Computed values

| crystal | space group | system | experiment | theory | remark | result |
|---|---|---|---|---|---|---|
| orthorhombic Ca2Ge | - | on the r2SCAN structure | - | B3LYP | - | calculated Eg^dir 1.25 eV |
| c-Hf3N4 | - | - | - | rev-vdW-DF2 | - | enthalpy of formation -1.76 eV atom⁻¹ |
| sillenite-type Bi12SiO20 | - | - | shear modulus = 33 GPa, Young's modulus = 84 GPa, Poisson's ratio = 0.28, C11 = 129.8 GPa, C12 = 30.2 GPa | vdW-DF3-opt2 | - | shear modulus (isotropic average) 34.1 GPa; isotropic modulus of elasticity E 86.6 GPa; orientation-averaged Poisson's ratio 0.271; elastic constant C11 128 GPa; elastic constant C12 30.2 GPa; elastic constant C13 30.2 GPa |
| monazite-type SrSeO4 | - | - | b = 7.34 Å (single crystal, single-crystal X-ray diffraction, on the paper's own axes) | HSEsol | - | lattice parameter along the a axis 6.819 Å; cell parameter along the b axis 7.291 Å; unit-cell parameter c 8.570 Å; β 126.88 deg |
| orthoferrite SmFeO3 | - | - | formation enthalpy = -1355 kJ/mol (298.15 K, solid-state electrochemical cells and DSC) | revTPSS | - | enthalpy of formation -2.44 eV atom⁻¹ |
| triclinic CuWO4 | - | - | a = 4.71, b = 5.845, c = 4.888 Å (on the paper's own axes) | AM05 | - | lattice parameter along the a axis 4.785 Å; cell parameter along the b axis 4.880 Å; unit-cell parameter c 5.984 Å; α 86.64 deg; β 79.85 deg; γ 85.55 deg |
| K2PdSe10 | Pbam, No. 55 | - | - | PBE | - | enthalpy of formation -0.40 eV atom⁻¹ |
| NbS2Cl2 | C2/m, No. 12 | - | - | r²SCAN+D3 | - | enthalpy of formation -1.26 eV atom⁻¹ |
| zinc-blende GaSb | F-43m | on the r2SCAN+rVV10 structure | band gap = 0.72 eV (sphalerite) | r²SCAN with spin-orbit coupling, by independent particles and with the shift to HSE06's gap, where absorption reaches 1 per μm | - | calculated optical bandgap 0.84 eV |
| Ce2O3 | P-3m1, No. 164 | - | Ce2O3 (P321): volume = 15.80 Å³/atom (diffraction) | revPBE | - | cell volume per atom 15.8 Å³/atom |
| 2H-WSe2 | - | - | - | PBEsol | the highest polar mode's | zone-centre transverse optical phonon frequency 305 cm⁻¹ |
| Tl6SI4 | P4/mnc | - | volume = 36.69 Å³/atom (293 K, diffraction) | LAK | - | cell volume per atom 42.0 Å³/atom |
| tetragonal CaWO4 | - | - | highest zone-centre phonon = 910 cm⁻¹ (spontaneous Raman) | MS2 | without LO-TO splitting | maximum zone-center phonon frequency (no LO-TO splitting) 924 cm⁻¹ |
| rock-salt LiBr | Fm-3m, No. 225 | - | a = 5.489 Å (X-ray diffraction) | r²SCANh | - | lattice parameter along the a axis 5.481 Å |
| K2ZnSn2Se6 | P4/ncc, No. 130 | - | K2ZnSn2Se6 (tetragonal): band gap = 1.71 eV | r²SCAN0 | - | calculated energy gap 3.56 eV |
| pyrite-type RuS2 | - | - | a = 5.6 Å (pyrite, 298 K, X-ray diffraction) | BLYP | - | lattice parameter along the a axis 5.771 Å |
| B6P | R-3m, No. 166 | - | formation enthalpy = -129.7 kJ/mol (298 K, from white phosphorus; uncertainty up to 25 kcal/mol; assumed Debye temperature used, vapour equilibrium) | r²SCAN+D4 | - | enthalpy of formation -0.33 eV atom⁻¹ |
| BaSO4 | Pnma, No. 62 | - | bulk modulus = 53 GPa (barite, isotropic polycrystal average) | r2SCAN | - | compression modulus 59 GPa |
| EuCdGeS4 | Ama2, No. 40 | - | - | optB86b-vdW | - | enthalpy of formation -1.03 eV atom⁻¹ |
| skutterudite PrRu4P12 | - | - | - | r²SCAN+D4 | 4f moments left out | magnetization M 0.00 μB/atom |
| LiSrBO3 | P21/c, No. 14 | on the r2SCAN structure | - | QSGW with the vertex | - | calculated Eg^dir 9.18 eV |
| Fe2TiO4 | Imma | - | Fe2TiO4 (Fd-3m): volume = 11.14 Å³/atom (diffraction) | LAK | - | cell volume per atom 11.2 Å³/atom |
| alpha-Li2IrO3 | C2/m | - | - | r²SCANh | - | shear modulus (isotropic average) 73.6 GPa; isotropic modulus of elasticity E 188 GPa; orientation-averaged Poisson's ratio 0.276; elastic constant C11 323 GPa; elastic constant C12 119 GPa; elastic constant C13 59.6 GPa |
| Ba2GdInSe5 | Cmc21 | - | band gap = 2.24 eV (diffuse reflectance) | BLYP | - | calculated Eg^dir 1.10 eV |